crystal	symmetry	system	theory	remark	result	expt.
L12 Rh₃Ta	-	-	DFT-LDA	-	DOS within ~0.2 eV of EF 0.525 states/eV per atom; average electron speed at the Fermi level 5.352 10⁵ m/s	-
hexagonal GaTe	P63/mmc	-	PBEsol+D3(BJ)	doubtful: it includes the strain energy of another functional's geometry	ΔE (vs. P63mc phase) -0.98 meV per atom	-
InGaZnO4	R3m	-	DFT (PBE)	doubtful	directional harmonic mean hole mass ⟨1/mh*⟩⁻¹ 0.989 m₀	-
Ru₂SrBaO₆	P4/mmm, No. 123	-	optB86b-vdW	-	magnetic moment 0.36 μB per atom	-
Ru₄NbTaTi₂	P4/mmm, No. 123	-	DFT (PBE)	doubtful	DOS within ~0.2 eV of EF 0.822 states/eV per atom	-
InBiS₃	-	freestanding sheet	DFT (PBEsol)	doubtful	ionization potential 6.20 eV	-
α-nickel sulphide	-	-	DFT-LDA	without LO-TO splitting	maximum zone-center phonon frequency (no LO-TO splitting) 309 1/cm	NiS (R3m): highest zone-centre phonon 370 cm⁻¹ (Raman)
Co4HfZrSi4	C2/m	-	DFT (PBE)	-	E_form -0.77 eV/atom	-